{"compound": "CuAl2-type NiTa₂", "space_group": "I4/mcm, No. 140", "system": "ε_biax = +2% in the (100) plane, all other strains zero", "method": "EAM (force field)", "energy relative to the unstrained cell [meV/atom]": 12.63, "mean in-plane stress, positive in tension [GPa]": 6.336}
{"compound": "CdSnGeZnO4", "space_group": "Pm", "system": "+1.5% shear strain between [010] and [001]", "method": "r²SCAN", "mean distance to the nearest neighbour [Å]": 2.001, "shortest distance from Ge to its first shell of neighbours [Å]": 1.937, "longest distance from Ge to its first shell of neighbours [Å]": 2.567}
{"compound": "In₂PdY₃", "space_group": "P3̄m1, No. 164", "method": "OFR2", "volume [Å³/atom]": 24.3}
{"compound": "hexagonal InGaO3", "space_group": "P63/mmc", "system": "+0.75% shear strain between [0001] and [11-20]", "method": "HSE12", "theoretical smallest direct gap [eV]": 4.037, "experimental value": "unstrained InGaO3 (β-Ga2O3 type, C2/m): band gap = 3.3 eV (approximate)"}
{"compound": "Y2Ag2SeS3", "space_group": "Cm", "method": "GGA-PBEsol", "volume [Å³/atom]": 23.1}
{"compound": "ZnRhHf₄", "space_group": "P4/mmm, No. 123", "system": "ε_biax = +3% in the (001) plane, all other strains zero", "method": "r²SCAN", "lowest optical phonon at the zone centre (negative if imaginary) [cm⁻¹]": 54.69}
{"compound": "Th₂N₂Se", "space_group": "P3̄m1, No. 164", "system": "-1% [11̄00] uniaxial strain", "method": "r²SCAN", "lowest optical phonon at the zone centre (negative if imaginary) [cm⁻¹]": 97.61, "mean electronic relative permittivity": 7.403, "long-wavelength refractive index (mean over directions)": 2.721}
{"compound": "GeSiC2", "space_group": "P-6m2", "method": "GFN1-xTB (tight binding)", "remark": "doubtful: it relaxed to a cell whose proportions differ from the given one's by over 8%; without LO-TO splitting", "top optical phonon [cm-1]": 882}
{"compound": "TiZrBi", "space_group": "I4/mmm", "method": "GGA-PBEsol", "volume [Å³/atom]": 21.5}
{"compound": "Zn₄CuAu₂", "space_group": "R3̄m, No. 166", "method": "HSE", "theoretical band gap [eV]": 0.00}
{"compound": "AlCu", "space_group": "P6/mmm, No. 191", "system": "in the NiAl lattice", "method": "r²SCAN", "remark": "without LO-TO splitting", "top optical phonon [cm-1]": 429}
{"compound": "AlGaOs", "space_group": "I4mm, No. 107", "method": "r²SCAN+rVV10", "theoretical band gap [eV]": 0.36}
{"compound": "Au₂ScMg", "space_group": "Fm3̄m, No. 225", "method": "rSCAN", "density of states within about 0.2 eV of the Fermi level [states/eV per atom]": 0.473, "mean Fermi velocity [10⁵ m/s]": 8.104}
{"compound": "Al₂InSc₃N₆", "space_group": "P3m1, No. 156", "method": "PET-OMAD-S (machine-learned potential)", "bulk modulus [GPa]": 214}
{"compound": "Al₂W₂Ti", "space_group": "P4/mbm, No. 127", "method": "GGA-PBEsol", "elastic constant C33 [GPa]": 317.1, "elastic constant C44 [GPa]": 143.3, "Poisson's ratio (Hill average)": 0.244, "longitudinal speed of sound in a polycrystal [km/s]": 5.842, "transverse speed of sound in a polycrystal [km/s]": 3.397, "elastic Debye temperature [K]": 452.8}
{"compound": "ZnTe", "space_group": "F-43m", "system": "+2.4% uniaxial strain along [001]", "method": "revTPSS", "volume [Å³/atom]": 28.2, "experimental value": "unstrained ZnTe (F-43m): volume = 28.22 Å³/atom (diffraction)"}